Within PBE, InGa2AlAs4 (R3m) (-1% uniaxial strain along [0001]) is found to have a unit-cell parameter a of 4.146 Å, a unit-cell edge length c of 40.23 Å, a mass per unit volume of 4.831 g/cc, a mean distance to the closest neighbouring atom of 2.494 Å, a minimum first-shell coordination distance d_min of Al of 2.455 Å and a longest Al–neighbour distance in the first coordination sphere of 2.512 Å. Within RPBE, PbSi2Ge3 (Cm) (on the lattice of SnSi2Ge3) is found to have a mean density of states in a window of roughly ±0.4 eV centred on EF of 0.077 states/eV per atom. MgCd2HgS4 (P3m1) was studied in PBE, where its computed Eg equals 0.80 eV. Within HSE06@PBE, HgZn3S4 (P3m1) (+1.12% shear strain between [1-100] and [11-20]) is found to have a computed Eg of 1.71 eV. Within PBE+U, NaFeRhF6 (P42nm) is found to have a magnetic moment of 0.44 μB/atom. SbNbO4 (Cmmm) was studied in PBEsol, where its computed Eg equals 0.42 eV. Measurements on SbNbO4 (Pna21) find a band gap of 3.1 eV (powder). Sr3Ni2O5 (Immm) (+1.2% biaxial strain in the (100) plane) was studied in PBE+U, where its computed Eg equals 0.00 eV. Within MACE-MPA-0 (machine-learned potential), FePd2Ni3 (P4mm) (remark: without LO-TO splitting) is found to have a highest Γ-point phonon frequency of 243 cm⁻¹. Zn6SeTe5 (P3m1) was studied in PBEsol, where its computed Eg (direct) equals 0.668 eV. moissanite-6H (silicon carbide) (+1.5% biaxial strain in the (0001) plane) was studied in HSE06@PBE, where its computed Eg equals 2.89 eV. Experimentally, unstrained SiC (6-layer polytype, P63mc) has a band gap of 3.02 eV (an indirect gap, less the exciton's binding energy, at 4.2 K, by photoluminescence). Within PW91, Ti2N2O (Cmc21) is found to have a lowest ω_opt(Γ) (< 0 if imaginary) of 86.35 cm⁻¹. Within PBEsol, a sheet of BiSb3Se3Te3 (remark: doubtful) is found to have an E_vac − E_CBM of 4.75 eV.